{"compound": "monoclinic nickel diphosphide", "space_group": "#15", "system": "geometry optimized with r2SCAN", "method": "B3LYP", "theoretical E_g [eV]": 1.58, "experiment": "optical gap = 0.73 eV (300 K, direct)"}
{"compound": "orthorhombic iodine", "space_group": "#64", "method": "vdW-DF3-opt2", "compressional wave velocity v_p [km s⁻¹]": 2.38, "transverse acoustic velocity [km s⁻¹]": 1.41, "Debye temperature (Θ_D) [K]": 122, "experiment": "Debye temperature = 106 K (calorimetric, fitted to heat capacity curve)"}
{"compound": "Lu2O3", "space_group": "Ia-3", "method": "BEEF-vdW", "a [Å]": 10.500, "experiment": "a = 10.38 Å (cubic bixbyite, 300 K, powder XRD)"}
{"compound": "hcp gadolinium", "space_group": "#194", "method": "optB88-vdW", "atomic volume [A^3/atom]": 31.9, "experiment": "volume = 33.10 Å³/atom (diffraction)"}
{"compound": "HfAu", "space_group": "#129", "method": "AM05", "E_f [eV/atom]": -0.57}
{"compound": "strontianite (SrCO3)", "space_group": "Pnma", "method": "vdW-DF3-opt2", "E_f [eV/atom]": -2.45, "experiment": "formation enthalpy = -1218 kJ/mol (strontianite, 298 K)"}
{"compound": "gamma-bismuth tungstate", "method": "optB86b-vdW", "theoretical E_g [eV]": 2.11}
{"compound": "paraelectric antimony sulfoiodide", "space_group": "#62", "method": "PBE+D3", "E_f [eV/atom]": -0.36, "experiment": "SbSI (phase not stated): formation enthalpy = -25.4 kcal/mol, or -0.367 eV/atom (vapour pressure measurement)"}
{"compound": "zinc blende mercury selenide", "method": "r2SCANh", "long-wavelength transverse optical (TO) phonon frequency [cm^-1]": 117, "experiment": "zone-centre TO phonon = 121 cm⁻¹ (cubic)"}
{"compound": "thallium tetrathiophosphate", "space_group": "#62", "method": "hybrid DFT (HSE06)", "a [Å]": 9.047, "cell length b [Å]": 11.138, "cell length c [Å]": 9.206, "experiment": "a = 8.733, b = 10.849, c = 8.959 Å (diffraction, on the paper's own axes)"}
{"compound": "rhombohedral cesium germanium bromide", "method": "vdW-DF2", "theoretical lowest direct bandgap [eV]": 1.55}
{"compound": "natrotantite (Na2Ta4O11)", "method": "hybrid DFT (HSE06)", "theoretical lowest direct bandgap [eV]": 5.18, "experiment": "smallest direct gap = 4.5 eV (powder, UV-vis diffuse reflectance)"}